When ZrNa$_2$Cl$_6$ [R-3, No. 148] is calculated with r²SCAN+D3(BJ), the direction-averaged hole mass m$_h$ (harmonic mean) is 1.281 m_e.

When HgCd$_2$MgSe$_4$ [I-42m, No. 121] is calculated with DFT-LDA, the mean atomic volume is 26.7 Å³ per atom.

We ran HSE12s on ScAg$_2$F$_5$ [Immm, No. 71] and found that its calculated band gap is 3.92 eV.

We ran HSE on GaAs [P42/mnm] (+2.4% biaxial strain in the (001) plane) and found that its lowest q = 0 optical phonon frequency ν$_{opt}$ (minus sign if imaginary) is 37.69 1/cm.

When PbSnHg$_2$As$_4$ [I-42m, No. 121] is calculated with SevenNet-0 (machine-learned potential), the lowest q = 0 optical phonon frequency ν$_{opt}$ (minus sign if imaginary) is 16.96 1/cm.

We ran GGA-PBEsol on Ba$_4$Se$_3$Te [I4/mmm, No. 139] (uniaxial strain ε = -0.5% along [110]) and found that its lowest q = 0 optical phonon frequency ν$_{opt}$ (minus sign if imaginary) is 46.68 1/cm, its average high-frequency dielectric constant is 5.715 and its n$_∞$ (orientational average) is 2.391.

In experiments on unstrained Ga2SrO4 (P21/c), the static permittivity is 9.2 (ceramic, microwave frequency, sintered at 1275 C). We ran r²SCAN on Ga$_2$SrO$_4$ [Fd-3m, No. 227] (using the SrSc$_2$O$_4$ cell parameters) and found that its ε(0) is 34.9.

When CaTlO6I [P312] is calculated with GGA-PBEsol, the formation energy from the elements is -1.18 eV atom⁻¹.

We ran optB88-vdW on Sr5Te3SSe [Cm] and found that its calculated minimum direct energy gap is 2.188 eV.

When Zn5CdSe6 (alloy, F-43m) is measured, the band gap is 2.43 eV (295 K, free-exciton photoluminescence). When Zn$_5$CdSe$_6$ [P-4m2, No. 115] is calculated with HSE, the calculated minimum direct energy gap is 2.165 eV.

We ran EAM (force field) on B20 PtAl [P213] (-1.6% biaxial strain in the (111) plane) (remark: without LO-TO splitting) and found that its highest Γ-point phonon frequency is 314 1/cm.

When HgZn4STe4 [I-4] is calculated with GGA-PBEsol, the direction-averaged hole mass m$_h$ (harmonic mean) is 0.177 m_e, the G$_{Hill}$ is 23.22 GPa, the E$_{Hill}$ is 60.72 GPa, the elastic stiffness c11 is 78.30 GPa and the elastic stiffness c12 is 36.52 GPa.

When PbAs$_2$Te$_4$ [R-3m, No. 166] (using the GeAs$_2$Te$_4$ cell parameters) is calculated with optB88-vdW, the lowest q = 0 optical phonon frequency ν$_{opt}$ (minus sign if imaginary) is 42.62 1/cm.

We ran GGA-PBEsol on Ag$_4$PdY [F-43m, No. 216] and found that its lowest q = 0 optical phonon frequency ν$_{opt}$ (minus sign if imaginary) is 39.78 1/cm, its electron-phonon mass enhancement parameter λ is 0.501 and its electron mean free path at 300 K is 6.380 nm.

We ran optPBE-vdW on SnAg$_2$SSe$_2$ [Cmc2$_1$, No. 36] and found that its mean atomic volume is 27.8 Å³ per atom.

When Al$_4$NbLu [F-43m, No. 216] is calculated with MACE-MPA-0 (machine-learned potential), the formation energy from the elements is -0.40 eV atom⁻¹.